Simulation summary

compound & symmetry & case & observed & method & remark & result \\
\hline
hexagonal CoAuAs & P$\bar{6}$2m & at 7.5 GPa & - & PW91 & - & net spin moment 0.26 Bohr magnetons per atom \\
orthorhombic AlBN$_{2}$ & Amm2 & - & - & rVV10 & - & cell length a 6.570 Å; lattice parameter b 2.789 Å; lattice constant c 15.01 Å; crystal density 2.383 g/cm³; average nearest-neighbor distance ⟨d$_{NN}$⟩ 1.564 Å \\
beta-Ag$_{2}$Te & - & +3% shear strain between [010] and [100] & - & r²SCAN & - & average nearest-neighbor distance ⟨d$_{NN}$⟩ 2.864 Å; shortest Te–neighbor distance in the first coordination shell 2.861 Å; longest Te–X distance (X = first-shell neighbor) 3.239 Å \\
tetragonal Sn$_{4}$RuLi & I4/mcm & - & volume = 20.43 Å³/atom (diffraction) & r²SCAN & - & cell volume per atom 20.7 Å3/atom \\
orthorhombic TiSiO$_{4}$ & Cmmm & -1.5% biaxial strain in the (010) plane & - & rigid-ion Morse (force field) & - & cell volume per atom 9.2 Å3/atom \\
orthorhombic Cu$_{2}$CsBr$_{3}$ & Cmcm & on the lattice of CsCu2I3 & - & PET-OMat-S (machine-learned potential) & without LO-TO splitting & maximum zone-center phonon frequency (no LO-TO splitting) 162 cm^-1 \\
Lu6GaAlC2 & P4/mmm & - & - & PBEsol & - & enthalpy of formation -0.51 eV/atom \\
cubic Zr$_{2}$LaNaO$_{6}$ & Fm$\bar{3}$m & - & - & PBE & - & enthalpy of formation -3.08 eV/atom \\
cubic Ga$_{2}$PdLi & Pm$\bar{3}$m & - & - & r²SCAN & - & crystal density 7.210 g/cm³; average nearest-neighbor distance ⟨d$_{NN}$⟩ 2.656 Å; cell length a 6.152 Å \\
cubic AlInO$_{3}$ & Pm$\bar{3}$m & - & - & LDA & - & calculated band-gap energy 0.00 eV \\
CuAl2-type CuIn$_{2}$ & - & - & - & PBEsol & - & c-axis resistivity–mean free path product 7.900 10⁻¹⁶ Ω m² \\
trigonal HfSiO$_{4}$ & P$\bar{3}$m1 & - & - & LDA & - & electron band mass 0.79 m_e \\